Calculated properties

formula & space group & case & theory & result & experiment \\
\hline
ScSe4 & P4/mcc & - & HSE06 & density of states within about 0.2 eV of the Fermi level 0.218 states/eV per atom & - \\
Y2AgCd & P4/mmm & +2.4% biaxial strain in the (001) plane & mBEEF & density of states within about 0.2 eV of the Fermi level 0.669 states/eV per atom; mean Fermi velocity 4.352 10⁵ m/s; mean in-plane stress, positive in tension 2.462 GPa & - \\
Cr6IrRh & No. 200 & +1% biaxial strain in the (001) plane & r2SCAN & density of states within about 0.2 eV of the Fermi level 1.447 states/eV per atom; mean in-plane stress, positive in tension 4.874 GPa & - \\
CeIrAl4Ga2 & P4/mmm & - & LAK & density of states within about 0.2 eV of the Fermi level 0.669 states/eV per atom & - \\
Ca4Mn3Zn & No. 25 & at 3 GPa & r2SCAN & density of states within about 0.2 eV of the Fermi level 0.835 states/eV per atom; spin polarisation near the Fermi level -32.49 %; largest spin moment on one atom 4.049 μB & - \\
Ti3MoRu3Co & No. 99 & +3% biaxial strain in the (100) plane, other dimensions held & r2SCAN & density of states within about 0.2 eV of the Fermi level 0.437 states/eV per atom; spin polarisation near the Fermi level 5.65 %; largest spin moment on one atom 1.763 μB & - \\
Ba2IrCuAl4 & No. 38 & -2.4% biaxial strain in the (100) plane & r2SCAN & density of states within about 0.2 eV of the Fermi level 0.474 states/eV per atom; energy relative to the unstrained cell 9.765 meV/atom; mean in-plane stress, positive in tension -2.687 GPa & - \\
Ba2LuRuO6 & P4/mmm & on the lattice of Sr2LuRuO6 & PBEsol & density of states within about 0.2 eV of the Fermi level 0.417 states/eV per atom; largest spin moment on one atom 1.464 μB & unstrained Ba2LuRuO6 (Fm-3m): ordered moment 2.43 μB (powder, for Ru, 5 K, elastic neutron scattering) \\
ε-Ti2N & No. 136 & - & r²SCAN-L & density of states within about 0.2 eV of the Fermi level 0.480 states/eV per atom & - \\
Fe2In3 & P-3m1 & +1% biaxial strain in the (0001) plane & AM05 & density of states within about 0.2 eV of the Fermi level 0.543 states/eV per atom; spin polarisation near the Fermi level -46.40 %; largest spin moment on one atom 2.248 μB & - \\
MnNiSi & P63/mmc & at 3 GPa & HISS & density of states within about 0.2 eV of the Fermi level 0.229 states/eV per atom; spin polarisation near the Fermi level -9.40 %; largest spin moment on one atom 4.138 μB & - \\
Cu2S3 & No. 166 & - & HSE06+D3(BJ) & density of states within about 0.2 eV of the Fermi level 0.387 states/eV per atom & - \\
Zr4SnC2Se & No. 187 & -2.25% biaxial strain in the (0001) plane & r2SCAN & density of states within about 0.2 eV of the Fermi level 0.319 states/eV per atom; energy relative to the unstrained cell 15.21 meV/atom; mean in-plane stress, positive in tension -6.394 GPa & - \\
TaAu5 & P4/mmm & - & PBEsol & density of states within about 0.2 eV of the Fermi level 0.453 states/eV per atom & - \\
Ta5W2 & No. 166 & - & PBEsol & density of states within about 0.2 eV of the Fermi level 0.969 states/eV per atom & - \\
ZnRhCl6 & No. 148 & - & AM05 & density of states within about 0.2 eV of the Fermi level 0.678 states/eV per atom & - \\
NiTe2 & No. 63 & - & LDA & density of states within about 0.2 eV of the Fermi level 0.549 states/eV per atom & - \\
LaIrPd & No. 74 & +4.5% biaxial strain in the (001) plane, other dimensions held & r²SCAN+SOC & density of states within about 0.2 eV of the Fermi level 0.679 states/eV per atom & - \\
CuZr2Sb3 & P-4m2 & - & r²SCAN+SOC & density of states within about 0.2 eV of the Fermi level 0.512 states/eV per atom & - \\
Fr2AgCl6 & No. 225 & at 6 GPa & HSE12 & density of states within about 0.2 eV of the Fermi level 0.221 states/eV per atom & - \\
GaAl2C & No. 166 & - & LDA & density of states within about 0.2 eV of the Fermi level 0.123 states/eV per atom & - \\
La3Au2 & No. 139 & - & AM05 & density of states within about 0.2 eV of the Fermi level 1.053 states/eV per atom & - \\
Pb4N2HCl & No. 166 & - & PBEsol & density of states within about 0.2 eV of the Fermi level 0.197 states/eV per atom & - \\
TiRh2Al & Fm-3m & on the lattice of TiCo2Al & r²SCAN+SOC & density of states within about 0.2 eV of the Fermi level 0.658 states/eV per atom & - \\